Calculated properties

When a C substitutional on N (CN) in Fe3PtN [R-3m, rhombohedral] (1 of 7 replaced) is calculated with r2SCAN, the electronic DOS in a window of about ±0.4 eV centered on the Fermi energy is 0.680 states/eV per atom, the spin polarization near the Fermi level is -71.99 %, the total magnetic moment per cell is 61.79 μ_B and the largest local spin magnetic moment μ_spin is 2.820 μ_B.

When a neutral Sc-site vacancy (VSc) in ScHfAg4 [P4/mmm, tetragonal] (24 atoms/cell) is calculated with r2SCAN, the electronic DOS in a window of about ±0.4 eV centered on the Fermi energy is 0.513 states/eV per atom.

When a neutral In-site vacancy (VIn) in AuAgIn [I4mm, tetragonal] (27 atoms/cell) is calculated with r²SCAN+D3(BJ), the electronic DOS in a window of about ±0.4 eV centered on the Fermi energy is 0.303 states/eV per atom.

When a Hf substitutional on Y (HfY) (site 1 of 2) in YPtAs [P63/mmc, hexagonal] (1 of 12 replaced) is calculated with MS-B86bl, the electronic DOS in a window of about ±0.4 eV centered on the Fermi energy is 0.283 states/eV per atom.

We ran r²SCAN-L on a B substitutional on C (BC) (site 3 of 7) in SiC [Cm, monoclinic] (doped with 14.3% boron) and found that its electronic DOS in a window of about ±0.4 eV centered on the Fermi energy is 0.134 states/eV per atom.

When a neutral La vacancy in MgLa2Ni3Sb4 [P-4m2] (30-atom cell) is calculated with r2SCAN, the electronic DOS in a window of about ±0.4 eV centered on the Fermi energy is 0.416 states/eV per atom.

We ran r2SCAN on a N substitutional on B (NB) in Mg2Rh5B4 [Fmmm, orthorhombic] (doped with 25% nitrogen) and found that its electronic DOS in a window of about ±0.4 eV centered on the Fermi energy is 0.330 states/eV per atom.

We ran r2SCAN on a Pb substitutional on Sn (PbSn) (next to 6 Sn) in Ba3Sn8Bi [P3m1, trigonal] (doped with 12.5% lead) and found that its electronic DOS in a window of about ±0.4 eV centered on the Fermi energy is 0.461 states/eV per atom.

When MgV2O4 [I41/amd, tetragonal] is calculated with LDA, the electronic DOS in a window of about ±0.4 eV centered on the Fermi energy is 0.688 states/eV per atom and the largest local spin magnetic moment μ_spin is 1.534 μ_B. In experiments on MgV2O4 (I41/amd), the ordered moment is 0.7 μB (for V, neutron diffraction).

We ran mTASK on Sc3PtAu2In3 [P31m] and found that its electronic DOS in a window of about ±0.4 eV centered on the Fermi energy is 0.333 states/eV per atom.

We ran r2SCAN on a neutral native Ge interstitial (Ge_i) in Ge7Si3C4 [Cm, monoclinic] (42 atoms/cell) and found that its electronic DOS in a window of about ±0.4 eV centered on the Fermi energy is 0.155 states/eV per atom.

When Zr4SiC2 [P21/m, monoclinic] is calculated with r²SCAN+SOC, the electronic DOS in a window of about ±0.4 eV centered on the Fermi energy is 0.455 states/eV per atom.

We ran LDA on an As substitutional on P (AsP) in PuP [Fm-3m, cubic] (1 of 16 replaced) and found that its electronic DOS in a window of about ±0.4 eV centered on the Fermi energy is 2.945 states/eV per atom, its spin polarization near the Fermi level is 92.43 %, its total magnetic moment per cell is 77.3 μ_B and its largest local spin magnetic moment μ_spin is 4.426 μ_B.

We ran PBEsol on a neutral Co-site vacancy (VCo) in Co2PtNi [P4/mmm, tetragonal] (32 atoms/cell) and found that its electronic DOS in a window of about ±0.4 eV centered on the Fermi energy is 1.167 states/eV per atom, its spin polarization near the Fermi level is -56.91 %, its total magnetic moment per cell is 35.44 μ_B and its largest local spin magnetic moment μ_spin is 1.854 μ_B.

When NiCu4Al2 [R3m, rhombohedral] is calculated with SG4, the electronic DOS in a window of about ±0.4 eV centered on the Fermi energy is 0.422 states/eV per atom.

We ran vdW-DF2 on a Ti substitutional on Fe (TiFe) in FeSn2 [I4/mcm, tetragonal] (doped with 25% titanium) (remark: not the ground state) and found that its electronic DOS in a window of about ±0.4 eV centered on the Fermi energy is 0.614 states/eV per atom, its spin polarization near the Fermi level is -21.87 %, its total magnetic moment per cell is 4.354 μ_B and its largest local spin magnetic moment μ_spin is 2.137 μ_B.

We ran r²SCAN+rVV10 on a neutral Co-site vacancy (VCo) in Ti4CoZn3 [P4/mmm, tetragonal] (32 atoms/cell) (remark: doubtful: a missing or small moment may come from starting with too little spin, or none) and found that its electronic DOS in a window of about ±0.4 eV centered on the Fermi energy is 0.833 states/eV per atom.

We ran r2SCAN on Zr substituting for Ti (13-fold site) in Ti4MnAu3 [P4/mmm] (12.5% Zr) and found that its electronic DOS in a window of about ±0.4 eV centered on the Fermi energy is 0.730 states/eV per atom, its spin polarization near the Fermi level is 9.14 % and its largest local spin magnetic moment μ_spin is 0.826 μ_B.

We ran mBEEF on a Pb substitutional on Al (PbAl) (site 1 of 3) in Ag4Al3 [I4mm, tetragonal] (1 of 15 replaced) and found that its electronic DOS in a window of about ±0.4 eV centered on the Fermi energy is 0.324 states/eV per atom.

When Ta2Si [I4/mcm, tetragonal] is calculated with N12, the electronic DOS in a window of about ±0.4 eV centered on the Fermi energy is 0.603 states/eV per atom.

When a substitutional As dopant (AsTi) in α-Ti [P63/mmc, hexagonal] (1 of 36 replaced) is calculated with PBEsol, the electronic DOS in a window of about ±0.4 eV centered on the Fermi energy is 1.257 states/eV per atom.

When a neutral Zr vacancy in Zr2NiAl8 [P4/mmm] (33-atom cell) is calculated with HSE06, the electronic DOS in a window of about ±0.4 eV centered on the Fermi energy is 0.277 states/eV per atom.

When a neutral O-site vacancy (VO) in BaSr2AlO [Pmmm, orthorhombic] (30 atoms/cell) is calculated with HSE06, the electronic DOS in a window of about ±0.4 eV centered on the Fermi energy is 0.653 states/eV per atom.

When a neutral Al-on-Si antisite in Ti3Al3Si2C4 [P-3m1] (48-atom cell) is calculated with r2SCAN (remark: doubtful: the cells may differ in a second way, such as a distortion that only some of them made, so their differences needn't come from the stated change), the electronic DOS in a window of about ±0.4 eV centered on the Fermi energy is 0.251 states/eV per atom.

When a neutral O interstitial in Ti3S5Te [P3m1] (36-atom cell) is calculated with r²SCAN+D3(BJ), the electronic DOS in a window of about ±0.4 eV centered on the Fermi energy is 0.331 states/eV per atom.

When an Al substitutional on Mg (AlMg) in Ba4Mg3 [Cmmm, orthorhombic] (1 of 12 replaced) is calculated with HSE06, the electronic DOS in a window of about ±0.4 eV centered on the Fermi energy is 1.105 states/eV per atom.

When a Sn substitutional on Bi (SnBi) in Sr3BiO6 [R-3, rhombohedral] (1 of 4 replaced) is calculated with r2SCAN, the electronic DOS in a window of about ±0.4 eV centered on the Fermi energy is 1.154 states/eV per atom.

We ran mBEEF on a Ba substitutional on Rb (BaRb) (10-fold site) in Rb3As2 [C2/c, monoclinic] (1 of 18 replaced) and found that its electronic DOS in a window of about ±0.4 eV centered on the Fermi energy is 0.818 states/eV per atom.

We ran r2SCAN on a Be substitutional on Co (BeCo) in L12 TaCo3 [Pm-3m, cubic] (doped with 8.33% beryllium) and found that its electronic DOS in a window of about ±0.4 eV centered on the Fermi energy is 0.776 states/eV per atom.

When B20 NiSi is calculated with LDA, the electronic DOS in a window of about ±0.4 eV centered on the Fermi energy is 0.350 states/eV per atom.

When Nb substituting for Ta (site 2 of 3) in Ta3MnGa2C2 [P3m1] (1 in 12) is calculated with r2SCAN, the electronic DOS in a window of about ±0.4 eV centered on the Fermi energy is 0.317 states/eV per atom, the spin polarization near the Fermi level is -18.76 %, the total magnetic moment per cell is 11.94 μ_B and the largest local spin magnetic moment μ_spin is 3.061 μ_B.

When Bi substituting for Sn in La5Ir2Sn [Fmmm] (1 in 4) is calculated with AM05, the electronic DOS in a window of about ±0.4 eV centered on the Fermi energy is 0.982 states/eV per atom.